First-principles data

| compound | symmetry | case | functional | volume per atom [A^3/atom] | experiment |
|---|---|---|---|---|---|
| TiO2-B | - | - | GFN1-xTB (tight binding) | 10.6 | TiO2 (P42/mnm): volume 10.39 Å³/atom (diffraction) |
| ZrSnO4 | P-4m2, No. 115 | - | DFT-PBE | 11.8 | - |
| AgZn3 | P-6m2 | +3.6% biaxial strain in the (0001) plane | DFT-PBE | 16.2 | - |
| Sn3Ge4Si3 | Cm | -3% biaxial strain in the (001) plane | DFT (LDA) | 23.0 | - |